Simulation summary

Task: estimate the optB86b-vdW result for chalcopyrite silver aluminum telluride.
Answer: ΔE_f -0.30 eV atom⁻¹

Q: What does rVV10 give for BGO (bismuth germanate)?
A: The ΔE_f is -1.58 eV atom⁻¹.

Task: estimate the r2SCAN, corrected for spin-orbit coupling result for BaSnS₂ in P2₁/c, No. 14.
Answer: ΔE_f -1.50 eV atom⁻¹

Q: What does HSEsol give for titanium trisulfide in P2₁/m, No. 11?
A: The ΔE_f is -1.16 eV atom⁻¹.

Q: What does PBEsol give for half-Heusler titanium nickel tin?
A: The ΔE_f is -0.58 eV atom⁻¹.

Q: What does optB86b-vdW give for calcium zinc oxysulfide in P6₃mc, No. 186?
A: The ΔE_f is -2.01 eV atom⁻¹.

Q: What does vdW-DF3-opt2 give for Tl2Te3 in Cc?
A: The ΔE_f is -0.14 eV atom⁻¹.
Experimentally, Tl2Te3 (C2/c) has a formation enthalpy of -90.2 kJ/mol (at 298 K, by electromotive force measurements).

Q: What does PBE+D3 give for KY(TeO₃)₂ in Pnma, No. 62?
A: The ΔE_f is -1.93 eV atom⁻¹.

Q: What does r2SCANh give for strontium hexaferrite in P6₃/mmc, No. 194?
A: The ΔE_f is -1.92 eV atom⁻¹.

Q: What does optB86b-vdW give for AlB2-type vanadium diboride in P6/mmm, No. 191?
A: The ΔE_f is -0.76 eV atom⁻¹.
Experiment gives it a formation enthalpy of -203.9 kJ/mol, or -0.7044 eV/atom (hexagonal).

Q: What does vdW-DF3-opt2 give for CuSCN in Pbca?
A: The ΔE_f is 0.15 eV atom⁻¹.

Task: estimate the r2SCAN+rVV10 result for P2Se5 in P21/c.
Answer: ΔE_f -0.03 eV atom⁻¹

Q: What does vdW-DF-cx give for alpha-tungsten carbide?
A: The ΔE_f is -0.26 eV atom⁻¹.
In the lab, it shows a formation enthalpy of -41 kJ/mol (simple hexagonal metal sublattice, 298 K).

Q: What does PBEsol give for orthorhombic osmium diboride in Pmmn, No. 59?
A: The ΔE_f is -0.23 eV atom⁻¹.

Q: What does HSE06 give for platinum diarsenide in Pa-3, No. 205?
A: The ΔE_f is -0.68 eV atom⁻¹.
Measurements on it find a formation enthalpy of -176 kJ/mol (give or take 0.051, at 298 K, from decomposition pressures by torsion effusion).

Task: estimate the BEEF-vdW, with its ensemble's spread result for Fe2P-type Pt₂Ge.
Answer: ΔE_f -0.34 eV atom⁻¹